Simulation summary

Q: What does HSE06 give for the point defect Ag_In (4-fold site) in In3 La2 Mg1 Zn4 (space group C222, #21) (1-in-9 replacement)?
A: The density of states within about 0.4 eV of the Fermi level is 0.375 states/eV per atom.

Task: estimate the LDA (VWN) result for Zr2TiC3 (space group I4/mmm).
Answer: density of states within about 0.4 eV of the Fermi level 0.163 states/eV per atom

Task: estimate the LDA result for Co substituting for Al in B2 NiAl (space group Pm-3m) (1 in 16).
Answer: density of states within about 0.4 eV of the Fermi level 0.505 states/eV per atom, net spin moment of the cell 0.000 μB and largest spin moment on one atom 0.000 μB

Task: estimate the SOGGA11 result for Fe1 Mo1 Ni1 Rh1 (space group I-4m2, #119).
Answer: density of states within about 0.4 eV of the Fermi level 0.944 states/eV per atom, spin polarisation near the Fermi level -19.84 % and largest spin moment on one atom 2.175 μB

Task: estimate the MS0 result for Ge1 Nb1 Pt1 (space group P-6m2, #187).
Answer: density of states within about 0.4 eV of the Fermi level 0.651 states/eV per atom

Task: estimate the HISS result for Bi1 Y5 Zn2 (space group I4/mcm, #140).
Answer: density of states within about 0.4 eV of the Fermi level 0.561 states/eV per atom

Task: estimate the r2SCAN result for the neutral point defect V_Pt in Fe4 Hf1 Pt1 (space group F-43m, #216) (cell size N_atoms = 24).
Answer: density of states within about 0.4 eV of the Fermi level 0.686 states/eV per atom, spin polarisation near the Fermi level -51.93 % and largest spin moment on one atom 2.704 μB

Q: What does r2SCAN give for ordered Zr1.5Ti0.5CdAu (space group P21/m, #11)?
A: The density of states within about 0.4 eV of the Fermi level is 0.630 states/eV per atom and the energy of mixing from Ti2CdAu and Zr2CdAu in the P21/m structure is 7.004 meV/atom.

Q: What does MS0 give for La4Hf3 (space group I4/mmm)?
A: The density of states within about 0.4 eV of the Fermi level is 1.279 states/eV per atom.

Q: What does r2SCAN+D3(BJ)-ATM give for the point defect Zr_Hf (site 2 of 3) in Hf3 S4 Te2 (space group P3m1, #156) (1-in-12 replacement)?
A: The density of states within about 0.4 eV of the Fermi level is 0.198 states/eV per atom.

Q: What does HISS give for L10 NiPt (space group P4/mmm, #123)?
A: The density of states within about 0.4 eV of the Fermi level is 0.295 states/eV per atom, the spin polarisation near the Fermi level is -35.55 % and the largest spin moment on one atom is 1.348 μB.
When Ni0.5Pt0.5 (alloy, Fm-3m) is measured, the ordered moment is 0.28 μB (for Ni, magnetic diffuse neutron scattering).

Task: estimate the HSE06 result for Mn8 Si1 (space group I4/mmm, #139).
Answer: density of states within about 0.4 eV of the Fermi level 0.597 states/eV per atom

Task: estimate the r2SCAN+SOC result for the point defect Ag_Mg in Au1 Ca4 Mg1 (space group F-43m, #216) (1-in-4 replacement).
Answer: density of states within about 0.4 eV of the Fermi level 0.828 states/eV per atom

Task: estimate the r2SCAN+SOC result for the neutral point defect V_Ba in Ba1 Ca3 Sr2 (space group P4/mmm, #123) (cell size N_atoms = 24).
Answer: density of states within about 0.4 eV of the Fermi level 1.402 states/eV per atom

Q: What does PBEsol give for Co2 Nb2 Ti1 W1 (space group I4mm, #107)?
A: The density of states within about 0.4 eV of the Fermi level is 1.094 states/eV per atom and the highest zone-centre vibration of the computed cell is 277.4 cm⁻¹.

Task: estimate the PBEsol result for A15 V3Al.
Answer: density of states within about 0.4 eV of the Fermi level 1.482 states/eV per atom, spin polarisation near the Fermi level -2.47 % and largest spin moment on one atom 0.101 μB